Calculated properties

According to r2SCAN meta-GGA, TiMo2GaC2 (P63/mmc) (on the lattice of TiMo2AlC2) has a room-temperature resistivity of 54.9 μΩ-cm.
According to SevenNet-l3i5 (machine-learned potential), AlGa3C2O2 (Fmm2) has a bulk modulus of 137 GPa.
At the r2SCAN+rVV10 level, ordered Sn$_{0.25}$Ge$_{0.75}$Se$_{0.75}$Te$_{0.25}$ (Pm, no. 6) shows a lowest optical-branch frequency at the BZ center (negative for an imaginary mode) of 33.26 cm^-1.
According to HSE06 hybrid DFT, AgInSn$_{2}$ (Pmm2, no. 25) (remark: doubtful: it relaxed to a cell whose proportions differ from the given one's by over 8%) has a calculated band gap of 0.00 eV.
At the DFT (PBEsol) level, Sr3P2 (P-3m1) shows a bulk modulus of 39 GPa.
At the r2SCAN meta-GGA level, Hg2CuTi-type Ti$_{2}$CoGe shows a bulk modulus of 154 GPa.
At the DSH level, ordered AlAs$_{0.5}$Sb$_{0.5}$ (Pmn2$_{1}$, no. 31) (at 4.5 GPa) shows a calculated band gap of 1.39 eV.
At the DFT (PBEsol) level, CdSe (cadmium(II) selenide) (P3$_{1}$21, no. 152) (remark: doubtful: the cell may not be fully relaxed) shows a mean atomic volume of 25.0 Å³ per atom. Experimentally, CdSe (P63mc) has a volume of 28.05 Å³/atom (diffraction).